Simulation summary

r2SCAN+rVV10 predicts that TiSn4O10 (space group P-1) has a K_0 of 218 GPa. DFT-r2SCAN predicts that half-Heusler SnPtZr has a theoretical density of 10.36 g cm⁻³, a signed distance to the hull of all other phases (positive above) of -266 meV per atom and an E_coh of 6.00 eV per atom. Boltzmann equation in r2SCAN gives ZnSc2Se4 (space group Fd-3m) a r2SCAN BTE coherent share of κ_lat at 300 K of 3.75 %, a max/min LTC anisotropy at 300 K (DFT-r2SCAN + BTE) of 1.00, a 300 K lattice thermal conductivity (LTC) in the lowest-κ direction from r2SCAN Boltzmann transport calculations of 6.62 W/m-K, an average relative linewidth ⟨Γ/ω⟩ at 300 K from the r2SCAN phonon Boltzmann equation of 1.39 % and an orientationally averaged κ_lat at 300 K from r2SCAN of 6.62 W/m-K. DFT-r2SCAN predicts that rhombohedral Co3Y (space group R-3m, #166) has a largest site-resolved magnetic moment of 1.87 Bohr magnetons, a saturation magnetisation μ_0M_s of 0.80 T, an absolute value of the spin polarization at E_F of 51 % and an energy of the lowest non-ferromagnetic order relative to the ferromagnetic state of 62 meV per magnetic atom. Measurements on it find an ordered moment of 0.65 μB (for Co, 50 K, neutron powder diffraction) and a net moment of 0.45 μB/atom (by vibrating-sample magnetometry, on a powder).